Q: What does PBE give for Co2GeSi (space group P4/mmm, tetragonal) (under 8 GPa pressure)?
A: The DOS within ~0.2 eV of E_F is 0.544 states/eV per atom, the mean Fermi velocity ⟨v_F⟩ is 3.662 10⁵ m/s, the spin polarization near the Fermi level is -2.73 % and the largest atomic spin magnetic moment is 0.450 μB.

Task: estimate the PBE result for Nb3W4 (space group Cm, monoclinic) (under +3% shear between [010] and [001]).
Answer: mean nearest-neighbour distance 2.758 Å, smallest first-neighbour distance of niobium 2.750 Å and longest center-to-vertex distance in the Nb coordination polyhedron 3.279 Å

Q: What does PET-OMat-S (machine-learned potential) give for NiCuAl5 (space group R3m, rhombohedral)?
A: The atomic volume is 14.5 Å³/atom.

Task: estimate the PBE result for PbSnSTe (space group Pmmn, orthorhombic).
Answer: enthalpy of formation -0.38 eV/atom

Q: What does MACE-MPA-0 (machine-learned potential) give for HfTiS4 (space group P-4m2, tetragonal)?
A: The frequency of the lowest Γ-point optical mode (negative values denote imaginary frequencies) is 25.50 cm-1.

Task: estimate the MACE-MPA-0+D3(BJ) (machine-learned potential) result for YAlO3 (space group R32, rhombohedral).
Answer: enthalpy of formation -3.33 eV/atom
As measured, YAlO3 (perovskite, Pnma) has a formation enthalpy of -1813.4 kJ/mol (298 K).

Q: What does PBEsol give for KScTi2O6 (space group Amm2, orthorhombic)?
A: The m_h* (harmonic average over directions) is 1.596 mₑ.

Q: What does MS2 give for SrCaPbFeO6 (space group F-43m)?
A: The largest atomic spin magnetic moment is 2.804 μB.

Q: What does r2SCAN give for Li2CdSnS4 (space group Pmn21) (+2.4% biaxial strain in the (001) plane)?
A: The atomic volume is 23.6 Å³/atom.
When unstrained Li2CdSnS4 (Pmn21) is measured, the volume is 22.48 Å³/atom (296 K, diffraction).

Task: estimate the PBE result for hexagonal-diamond Ge (space group P63/mmc, hexagonal) (remark: doubtful).
Answer: shear modulus (VRH average) 44.00 GPa, isotropic Young's modulus in the Voigt–Reuss–Hill (VRH) scheme 106.2 GPa, C11 124.8 GPa, C12 29.36 GPa, C13 23.03 GPa and C33 143.7 GPa
Experimentally, Ge (Fd-3m) has a shear modulus of 53.82 GPa (298 K, quasi-isotropic) and a Young's modulus of 131.6 GPa (isotropic aggregate from single-crystal elastic data).

Q: What does PBEsol give for Ga2S2Te (space group I4/mmm) (on the lattice of In2S2Te)?
A: The DOS within ~0.2 eV of E_F is 0.826 states/eV per atom.

Task: estimate the PBE+D3(BJ) result for Mg2Zn2TeSe3 (space group Fmm2).
Answer: conduction-band effective mass 0.14 mₑ

Q: What does rev-vdW-DF2 give for ZnSnN2 (space group Pm) (remark: doubtful: it includes the strain energy of another functional's geometry)?
A: The energy relative to the Pna21 ordering is 91.88 meV per atom.

Task: estimate the r2SCAN result for Cd2SSe (space group P-4m2, tetragonal) (-3% isotropic strain within the (001) plane).
Answer: calculated direct band gap 1.153 eV

Task: estimate the PBE result for Ti3NbC4 (space group P-43m) (+1% uniaxial strain along [110]).
Answer: DOS within ~0.2 eV of E_F 0.401 states/eV per atom

Task: estimate the PBE result for Na4SiGeO6 (space group Cm) (at 6 GPa).
Answer: longest center-to-vertex distance in the Na coordination polyhedron 2.546 Å and dilatation ΔV/V -8.268 %